Calculated properties

formula, space group, system, theory, remark, result, observed
NaCd, Pmmn, +1.2% uniaxial strain along [100], MACE-MPA-0 (machine-learned potential), doubtful: it relaxed to a cell whose proportions differ from the given one's by over 8%, "energy relative to the unstrained cell 0.047 meV/atom; uniaxial stress, positive in tension 0.048 GPa", -
HfZrMo2Si2, Pmc21, +1.6% biaxial strain in the (001) plane, r2SCAN meta-GGA, -, "density of states within about 0.4 eV of the Fermi level 0.437 states/eV per atom; energy relative to the unstrained cell 8.443 meV/atom; mean in-plane stress, positive in tension 5.085 GPa", -
GaAlN2, P3m1, -, optB88-vdW, -, theoretical smallest direct gap 2.694 eV, -
MoV3O8, C2/m, -, DFT (PBEsol), -, density of states within about 0.4 eV of the Fermi level 0.598 states/eV per atom; spin polarisation near the Fermi level 37.60 %, -
In4Sb3As, P3m1, -, SevenNet-l3i5 (machine-learned potential), -, formation energy -0.1 eV/atom, -
SrSn2Si2, P-3m1, +1.5% uniaxial strain along [0001], DFT (PBE), -, lattice constant a 4.743 Å; lattice constant c 7.088 Å; density 4.583 g/cm³; mean distance to the nearest neighbour 2.845 Å; shortest distance from Sn to its first shell of neighbours 2.727 Å; longest distance from Sn to its first shell of neighbours 2.808 Å, -
LaAuAl3, I4mm, at 3 GPa, DFT (PBEsol), -, density of states within about 0.2 eV of the Fermi level 0.248 states/eV per atom, -
B31 NiSi, -, +3% biaxial strain in the (001) plane, DFT (PBE), without LO-TO splitting, highest zone-center phonon 371 cm-1, "NiSi (Pnma): highest zone-centre phonon 398 cm⁻¹ (film, Raman scattering at room temperature)"
vacancy-ordered double perovskite K2PtBr6, Fm-3m, at 2 GPa, GLLB-SC, doubtful, hole mass (harmonic mean over directions) 1.022 m_e, -
Heusler TaRu2Al, -, -, DFT (PBEsol), -, density of states within about 0.2 eV of the Fermi level 0.035 states/eV per atom; shear modulus (Hill average) 142.2 GPa; Young's modulus (Hill average) 361.2 GPa; elastic constant C11 460.7 GPa; elastic constant C12 162.2 GPa; elastic constant C44 137.7 GPa, -
ZrNbN2, P-3m1, -, DFT (PBE), -, density 7.707 g/cm³; mean distance to the nearest neighbour 2.244 Å; lattice constant a 3.193 Å; lattice constant c 15.53 Å, -
La2Zn17, R-3m, +0.75% uniaxial strain along [1-100], DFT (PBE), -, volume 17 Å³/atom, unstrained La2Zn17 (R-3m): volume 16.89 Å³/atom (diffraction)
InGaAlP3, P3m1, -, GFN1-xTB (tight binding), -, bulk modulus 71 GPa, -
YScIn2N4, R-3m, -4.5% uniaxial strain along [11-20], SCAN, -, theoretical band gap 1.9 eV, -
InB3N4, P-43m, -, DFT (PBE), -, volume 8 Å³/atom, -
In6PSb5, Pm, -, DFT (PBEsol), -, lattice constant a 7.852 Å; lattice constant b 4.536 Å; lattice constant c 11.10 Å; density 5.579 g/cm³; mean distance to the nearest neighbour 2.728 Å; β of the conventional cell 90.06 °, -
rock-salt AlAs, Fm-3m, -1.5% biaxial strain in the (001) plane, LAK, -, volume 18 Å³/atom, unstrained AlAs (F-43m): volume 22.67 Å³/atom (diffraction)
Ir5Ni2Pt, Pm, at 6 GPa, MACE-MPA-0 (machine-learned potential), -, volume 14 Å³/atom, -
Na2SnMoO6, R-3, -, PET-OMAD-S (machine-learned potential), -, volume 12 Å³/atom, -
CdGeI4, -, atomically thin sheet, PET-OMat-S (machine-learned potential), without LO-TO splitting, highest zone-center phonon 164 cm-1, -
InNbO4, P-4m2, -, DFT (PBEsol), -, volume 11 Å³/atom, InNbO4 (P2/c): volume 11.96 Å³/atom (diffraction)
Ag2InTaO5, P4mm, -, PET-OMAD-S (machine-learned potential), -, volume 14 Å³/atom, -
fluorite-type SrF2, -, -, PW91, -, theoretical band gap 7.1 eV, -
TiTaC, R3m, -, MACE-MPA-0 (machine-learned potential), -, lowest optical phonon at the zone centre (negative if imaginary) 164.7 cm⁻¹, -
Hf2CN, P4/mmm, -, DFT (PBE), -, density 13.14 g/cm³; mean distance to the nearest neighbour 2.295 Å; lattice constant a 3.246 Å; lattice constant c 4.592 Å; mean distance from the Hf site to its 6 nearest neighbours 2.296 Å, -
Ba2ScGaO4F2, I4/mmm, -0.5% biaxial strain in the (110) plane, DFT-LDA, doubtful, hole mass (harmonic mean over directions) 1.085 m_e, -
Zr2CN, P4/mmm, -1.5% uniaxial strain along [001], DFT (PBEsol), -, lowest optical phonon at the zone centre (negative if imaginary) 220.0 cm⁻¹, -
Sc2V2PtCu, P4/mmm, -, DFT (PBEsol), -, lattice constant a 3.058 Å; lattice constant c 10.25 Å; density 7.800 g/cm³; mean distance to the nearest neighbour 2.715 Å, -
Ca2PCl, P3m1, -, DFT-LDA, -, shear modulus (Hill average) 9.41 GPa; Young's modulus (Hill average) 26.29 GPa; elastic constant C11 71.96 GPa; elastic constant C12 24.33 GPa; elastic constant C13 27.53 GPa, -
InS, -, "atomically thin sheet, +3.2% uniaxial strain in its plane, at right angles to a shortest lattice vector, other dimensions held", DFT (PBEsol), -, ionization potential 6.3 eV, -
Ta3VO10, Pm, -, DFT (PBE), -, volume 14 Å³/atom, -
GeBi2Te4, -, "atomically thin sheet, +2% biaxial strain in its plane", PET-OMat-S (machine-learned potential), -, "energy relative to the unstrained cell 4.278 meV/atom; mean in-plane stress, positive in tension 1.425 N/m", -